DFT results

| Compound | Space group | System | experimental value | Functional | Remark | Result |
|---|---|---|---|---|---|---|
| TaNb5As2P4 | Imm2 | +0.5% axial strain in the [001] direction | - | SCAN | - | average DOS within approximately ±0.4 eV of the Fermi level 0.231 states/eV per atom |
| HfTiS4 | P-4m2 | at 12 GPa | - | mBJ | - | calculated band gap 0.84 eV |
| Be3MnAu3Cd | R3 | - | - | DFT-PBEsol | - | total magnetic moment per atom 0.00 μ_B/atom |
| Zr2SiPb | Pmn21 | - | - | DFT-PBEsol | - | longest Si–neighbour distance in the first coordination sphere 2.833 angstrom |
| cubic AlSb | - | - | highest zone-centre phonon 319 cm⁻¹ (infrared reststrahlen reflectivity) | DFT-PBEsol | without LO-TO splitting | maximum zone-center phonon frequency (no LO-TO splitting) 312 cm⁻¹ |
| TaS2 | - | sheet, biaxial strain ε_∥ = -2.4% | - | WC+SOC | - | average DOS within approximately ±0.2 eV of the Fermi level 0.682 states/eV per atom |
| Zr2SnSiO8 | I-4m2 | ε_biax = -1% in the (001) plane | - | DFT-PBEsol | - | CBM effective mass 0.73 m_e |
| In2AlP2As | P3m1 | external pressure of 3 GPa | - | PET-OMat-S (machine-learned potential) | - | cell volume per atom 24.3 Å³/atom |
| Li2GaAlO4 | C2/m | ε_biax = +2% in the (001) plane | - | DFT-PBE | - | longest Al–neighbour distance in the first coordination sphere 1.974 angstrom; strain perpendicular to the (001) plane -1.279 % |
| MgSiO3 | C2/m | - | MgSiO3 (Pbca): Debye temperature 732 K (single crystal, from elastic constants, mean sound speed from measured single-crystal elastic constants); MgSiO3 (enstatite, orthorhombic pyroxene): shear modulus 75.7 GPa (298 K, isotropic average); MgSiO3 (orthorhombic): Poisson's ratio 0.216 (single crystal, 298 K, Hill average from single-crystal elastic constants, Brillouin scattering); MgSiO3 (perovskite, Pnma): longitudinal speed of sound 10.94 km/s (298 K), transverse speed of sound 6.69 km/s (298 K); MgSiO3 (phase not stated): Young's modulus 90 GPa (ceramic) | MACE-MPA-0 (machine-learned potential) | - | Voigt–Reuss–Hill shear modulus 80.43 GPa; Young's modulus (Voigt–Reuss–Hill average) 198.3 GPa; isotropic Poisson ratio (VRH) 0.233; aggregate compressional wave velocity V_P 8.495 km s⁻¹; polycrystalline transverse sound velocity 5.014 km s⁻¹; Debye temperature derived from elastic moduli 757.2 K |
| NbRuIrCo | Pmmm | - | - | LAK | - | ΔH_f -0.22 eV atom⁻¹ |
| Hf2Nb2VC5 | R3m | external pressure of 3 GPa | - | SCAN | - | average DOS within approximately ±0.2 eV of the Fermi level 0.316 states/eV per atom |
| PbSnC2 | P-4m2 | - | - | DFT (LDA) | - | ΔH_f 1.20 eV atom⁻¹ |
| ZrSi4C4Sn | Imm2 | - | - | MACE-MPA-0 (machine-learned potential) | - | cell volume per atom 13.2 Å³/atom |
| Pb3Ti2SnO9 | P4mm | ε_biax = -2.4% in the (001) plane | - | DFT-PBEsol | - | calculated band gap 1.47 eV |
| W4S5Se3 | Pm | Pm atomic arrangement with 18% mixed pairs | - | PET-OMAD-S+D3(BJ) (machine-learned potential) | - | ΔH_f -0.85 eV atom⁻¹ |